[LDA] monoclinic ordered Sn1.75Ge0.25SiC in No. 8: calculated band-gap energy = 0.00 eV
[GGA-PBE] orthorhombic HfNbVTiO8 in No. 47: calculated band-gap energy = 0.00 eV
[GGA-PBEsol] B1 calcium sulfide(001) slab, 14.1 Å thick film: calculated band-gap energy = 2.26 eV [lab value: bulk CaS (Fm-3m): band gap = 4.41 eV]
[GGA-PBEsol] TiSnSe4 in P2/m: calculated band-gap energy = 0.00 eV
[rev-vdW-DF2] orthorhombic palladium disulfide in No. 61, free-standing 2D crystal, number of layers: 1: calculated band-gap energy = 1.28 eV [lab value: bulk PdS2 (Pbca): band gap = 0.7 eV]
[HSE06@PBE] rhombohedral ordered In0.5Ga0.5N(11-20) slab in No. 160, 10.1 Å thick film: calculated band-gap energy = 1.51 eV [lab value: In0.5Ga0.5N (alloy, wurtzite, P63mc): band gap = 1.75 eV (film, 295 K, optical absorption)]
[r2SCAN+D3(BJ)-ATM] vacancy-ordered double perovskite cesium hexabromoplatinate(110) slab, 3.8 Å thick film: calculated band-gap energy = 2.08 eV [lab value: bulk Cs2PtBr6 (Fm-3m): optical gap = 1.88 eV (powder)]
[HSEsol] 1T-SnSe2 in P-3m1, sheet, 1 layer: calculated band-gap energy = 1.37 eV [lab value: bulk SnSe2 (1T layered hexagonal (trigonal), P-3m1): band gap = 1.0 eV (optical absorption)]
[PBE0@PBE] rhombohedral YInAlGaO6 in No. 146: calculated band-gap energy = 5.22 eV
[HSE03] SnGeSiN4 in P21/m, (010) surface, 7.9 Å film: calculated band-gap energy = 0.92 eV
[GGA-PBE] tetragonal LaBiAl2O6(100) slab in No. 121, 5.4 Å thick film: calculated band-gap energy = 3.35 eV
[HSE06] trigonal GaAlNP(11-20) slab in No. 156, 5.3 Å thick film: calculated band-gap energy = 1.91 eV
[GGA-PBE] tetragonal Ta2Si (ditantalum silicide) in No. 140, (101)-oriented surface, 3.9 Å thick film: calculated band-gap energy = 0.00 eV [lab value: bulk Ta2Si (I4/mcm): band gap = 0 eV (metallic, no gap)]
[LDA] Janus SnSSe, free-standing 2D crystal, number of layers: 1: calculated band-gap energy = 0.79 eV [lab value: SnSSe (alloy, P-3m1): band gap = 1.59 eV (nanostructure, diffuse reflectance)]
[r2SCAN+rVV10] CdI2-type palladium ditelluride: calculated band-gap energy = 0.00 eV [lab value: band gap = 0 eV (a metal, no gap)]
[rSCAN] CuPt-ordered In0.5Ga0.5P: calculated band-gap energy = 1.12 eV [lab value: band gap = 1.85 eV (CuPt-ordered, 298 K, ordered alloy, smallest gap observed)]
[r²SCAN] tetragonal V3B2(100) slab in No. 127, 8.5 Å thick film: calculated band-gap energy = 0.00 eV [lab value: bulk V3B2 (P4/mbm): band gap = 0 eV (metallic, no gap)]
[HSE06@PBE] monoclinic ordered MoTe1.5S0.5 in No. 8, free-standing 2D crystal, number of layers: 1: calculated band-gap energy = 1.57 eV
[PBE0@PBE] cubic Sb2Sn2O7 in No. 227: calculated band-gap energy = 3.79 eV
[GGA-PBE] CsCl-type CsI in Pm-3m, (110) surface, 9.6 Å film: calculated band-gap energy = 3.40 eV [lab value: bulk CsI (Pm-3m): band gap = 6.37 eV]
[HSE06@PBE] SnPtS2Se2 in P2/m, sheet, 1 layer: calculated band-gap energy = 2.00 eV
[LDA] monoclinic InGa2P3 in No. 8: calculated band-gap energy = 0.95 eV
[LDA] monoclinic Sb2Te3 (antimony telluride) in No. 12: calculated band-gap energy = 0.00 eV [lab value: Sb2Te3 (phase not stated): band gap = 0.3 eV (approximate value, p-type)]
[GGA-PBE] ordered HfTe0.75Se1.25, free-standing 2D crystal: calculated band-gap energy = 0.00 eV